DFT results

Crystal & Symmetry & Case & Functional & Remark & Result & measured \\
\hline
NaLi$_{2}$AcP$_{2}$ & P$\bar{3}$m1 & (0001)-plane biaxial strain: -1.5% & r2SCAN & - & softest optical mode frequency at q = 0 (negative if unstable) 102.5 cm-1; mean electronic dielectric constant ε$_{∞}$ 8.454; long-wavelength refractive index n$_{∞}$ averaged over polarisation directions 2.908 & - \\
BaAl$_{5}$ & P6/mmm & lattice parameters set to BaGa$_{5}$ values & r2SCAN & - & DOS within ~0.2 eV of E$_{F}$ 0.403 states/eV per atom; polarization-averaged intraband plasma energy 6.248 eV; free-carrier plasma energy in the ab plane 7.289 eV; free-carrier plasma energy in the c direction 3.292 eV; (ρλ)_avg over directions 12.15 10⁻¹⁶ Ω m²; ρλ figure of merit for basal-plane transport 9.354 10⁻¹⁶ Ω m² & - \\
AgHg2AlTe4 & I-42m & at 1.5 GPa & PBEsol & - & atomic volume 31.1 Å3/atom & - \\
MgCdCu$_{4}$O$_{6}$ & Pmm2 & - & HSE06 & doubtful: a missing or small moment may come from starting with too little spin, or none & calculated bandgap 0.00 eV & - \\
InAl2GaBAs5 & Cm & - & PET-MAD-S 1.6 (machine-learned potential) & - & VRH shear modulus G 44.64 GPa; Young's modulus E in the Hill approximation 110.7 GPa; highest zone-center phonon frequency of the computed cell 576.6 cm-1; energy relative to the composition-weighted average of InAl$_{2}$B$_{2}$As$_{5}$ and InAl$_{2}$Ga$_{2}$As$_{5}$ in their Imm2 forms 16.06 meV per atom; ν$_{H}$ 0.240; calculated Vickers hardness (empirical relation) 6.740 GPa & - \\
Mg2NiCu3 & R-3m & - & SevenNet-0 (machine-learned potential) & - & softest optical mode frequency at q = 0 (negative if unstable) 84.70 cm-1 & - \\
Sr3Tl2As4 & C2/m & - & HSE06 & - & calculated bandgap 0.00 eV & - \\
Hf$_{2}$MnRu & Fm$\bar{3}$m & lattice parameters set to Ta$_{2}$MnRu values & PBEsol & - & net magnetization 0.06 Bohr magnetons per atom & - \\
Sb2OSTe & C2/m & - & HSE06+D3(BJ) & - & bulk modulus K 34 GPa & - \\
GeCu2O4 & C2/c & - & B1WC & - & calculated direct gap E$_{g}$,dir 3.107 eV; max. atomic spin moment m$_{s}$ 0.688 μB & GeCu2O4 (I41/amd): ordered moment = 0.89 μB (for Cu, roughly, at 2 K, by neutron diffraction, on a powder) \\
TaRhAu$_{2}$ & P4/mmm & - & r2SCAN+rVV10+SOC & - & DOS within ~0.2 eV of E$_{F}$ 1.054 states/eV per atom; mean Fermi velocity ⟨v$_{F}$⟩ 2.726 10⁵ m/s & - \\
Na$_{2}$HgBr$_{3}$Cl & Cm & - & r2SCAN & doubtful & harmonic average of the effective mass of holes over crystal directions 1.236 m₀ & - \\
delta′-NbN & P6$_{3}$/mmc & - & r2SCAN & - & second-order elastic constant C$_{13}$ 164.3 GPa; second-order elastic constant C$_{33}$ 665.7 GPa; second-order elastic constant C$_{44}$ 210.9 GPa; ν$_{H}$ 0.237; longitudinal wave speed c$_{L}$ in a polycrystal 8.613 km/s; v$_{t}$ (polycrystal) 5.054 km/s & NbN (hexagonal epsilon-NbN, P63/mmc): Poisson's ratio = 0.272 (ceramic, 300 K, ultrasonic interferometry), longitudinal speed of sound = 8.77 km/s (ceramic, 300 K, ultrasonic interferometry), transverse speed of sound = 4.91 km/s (ceramic, 300 K, ultrasonic interferometry) \\
SrAlAgSn$_{2}$ & I$\bar{4}$m2 & - & WC & doubtful: it relaxed to a cell whose proportions differ from the given one's by over 8% & ΔE$_{f}$ -0.33 eV per atom & - \\
Mg$_{2}$CdZnO$_{4}$ & R$\bar{3}$m & +2% strain applied along the [0001] axis & MACE-MPA-0 (machine-learned potential) & - & E(ε) − E(0) 2.977 meV per atom; uniaxial tensile stress (negative in compression) 4.468 GPa & - \\
MgLaAlPb2 & P3m1 & - & PET-OMat-S (machine-learned potential) & - & ΔE$_{f}$ -0.22 eV per atom & - \\